DFT results

orthorhombic Hf2ZrCr2Si3 (Cmcm, #63); PBE; largest local spin magnetic moment μ_spin 0.000 μB
BiSbN2F2, 2D slab; PBEsol; mean NN distance 2.066 Å; out-of-plane distance between the outermost atoms 4.690 Å; lattice parameter a 5.495 Å; cell length b 5.526 Å; average of the 4 shortest interatomic distances from the Sb site 2.019 Å
α-LiAlO2 (R-3m), +0.5% biaxial strain in the (11-20) plane; rigid-ion Morse (force field); atomic volume 8.0 Å3/atom [experiment: unstrained LiAlO2 (P41212): volume 10.43 Å³/atom (345 K, diffraction)]
WMoS2Se2 (P3m1), -1% uniaxial strain along [11-20]; PBE+D3(BJ) (remark: doubtful: the gap is so narrow that the bands may be inverted); CBM effective mass 0.65 m₀